First-principles data

rock-salt silver monochloride (Fm-3m, No. 225); GGA-PBEsol (remark: without LO-TO splitting); top optical phonon 117 cm⁻¹ [lab value: highest zone-centre phonon = 105 cm⁻¹ (290 K, far-infrared reflection)]
AlAs7In6 (Cm, No. 8), +1.6% uniaxial strain along [100]; r²SCAN; lattice constant a 18.92 Å; lattice constant b 4.251 Å; lattice constant c 10.46 Å; density 5.305 g/cm³; mean distance to the nearest neighbour 2.594 Å; shortest distance from In to its first shell of neighbours 2.634 Å
bismuth oxysulphide (I4/mmm, No. 139); GGA-PBEsol; shear modulus (Hill average) 23.51 GPa; Young's modulus (Hill average) 65.06 GPa; elastic constant C11 173.0 GPa; elastic constant C12 82.24 GPa; elastic constant C13 47.71 GPa
Cu3Fe (P4/mmm, No. 123), +2.4% biaxial strain in the (001) plane; GGA-PBEsol; volume 11.6 Å³ per atom
Al2InGaS6 (R3); WC; mean electron mass 0.13 electron masses
CdHg4InSr2 (R-3m, No. 166); GGA-PBEsol; volume 25.3 Å³ per atom
cubic perovskite potassium bismuthate; GGA-PBEsol; volume 15.0 Å³ per atom
MoN2Nb (P-3m1, No. 164), +3% biaxial strain in the (11-20) plane; LDA; density of states within about 0.2 eV of the Fermi level 0.426 states/eV per atom
InN3Sc2 (P-3m1, No. 164); optB86b-vdW; bulk modulus 196 GPa
CuZn3O4 (C2/m), -1.5% biaxial strain in the (001) plane; LDA; net moment 0.10 μB per atom
AuAg3In (R3m), -1.5% biaxial strain in the (0001) plane; GGA-PBEsol; volume 17.7 Å³ per atom
rhombohedral BiFeO3 (R3c), +3% uniaxial strain along [0001]; r²SCAN (remark: not the ground state); net moment 1.00 μB per atom [lab value: BiFeO3 (perovskite): saturation moment per atom = 0.01 μB (in a saturating field, 5 K, weak ferromagnetism of canted antiferromagnet, epitaxial film, SQUID magnetometry)]